{"formula": "Na₃V₆N₁₁", "sg": "P4bm", "case": "-1% uniaxial strain along [100]", "xc": "r2SCAN meta-GGA", "calculated band gap [eV]": 1.0}
{"formula": "CsAuSe", "sg": "Cmcm", "case": "+3.6% uniaxial strain along [100]", "xc": "MACE-MPA-0 (machine-learned potential)", "volume [Å³ per atom]": 40, "experiment": "unstrained CsAuSe (Cmcm): volume 35.34 Å³/atom (diffraction)"}
{"formula": "SnSi5", "sg": "P3m1", "case": "+1.2% biaxial strain in the (0001) plane", "xc": "r2SCAN meta-GGA", "lattice constant a [Å]": 4.023, "lattice constant c [Å]": 9.734, "density [g/cm³]": 3.153, "mean distance to the nearest neighbour [Å]": 2.393, "shortest distance from Si to its first shell of neighbours [Å]": 2.342, "longest distance from Si to its first shell of neighbours [Å]": 2.600}
{"formula": "GaAlO3", "sg": "R3", "case": "on the lattice of InAlO3", "xc": "DFT (PBEsol)", "mean distance to the nearest neighbour [Å]": 1.980}
{"formula": "LiHTa₂O₆", "sg": "R3", "case": "at 1.5 GPa", "xc": "mBJ", "calculated band gap [eV]": 4.6}
{"formula": "platinum monogermanide", "sg": "F-43m", "xc": "DFT (PBE)", "remark": "without LO-TO splitting", "highest zone-center phonon [cm⁻¹]": 221}
{"formula": "HfZr₂TiN₄", "sg": "P2/m", "xc": "PET-OMAD-S (machine-learned potential)", "remark": "without LO-TO splitting", "highest zone-center phonon [cm⁻¹]": 584}
{"formula": "tetragonal bilayer strontium ruthenate", "xc": "HSE06 hybrid DFT", "magnetic moment [μB per atom]": 0.3}
{"formula": "TaIr₃", "sg": "Pm-3m", "case": "on the lattice of CrIr3", "xc": "DFT (PBE)", "density of states within about 0.2 eV of the Fermi level [states/eV per atom]": 0.326, "mean Fermi velocity [10⁵ m/s]": 6.679}
{"formula": "TlBiS2", "sg": "R-3m", "xc": "DFT (PBEsol)", "remark": "without LO-TO splitting", "highest zone-center phonon [cm⁻¹]": 236}
{"formula": "ordered WS₀.₅Se₁.₅", "sg": "P3m1", "case": "-1% uniaxial strain along [1-100]", "xc": "r2SCAN meta-GGA", "remark": "doubtful", "electron effective mass [electron masses]": 0.46}
{"formula": "cubic potassium fluorosilicate", "xc": "DFT (PBEsol)", "calculated band gap [eV]": 7.5, "experiment": "optical gap 9.6 eV (powder, 7.3 K, exciton peak in synchrotron VUV luminescence excitation spectrum)"}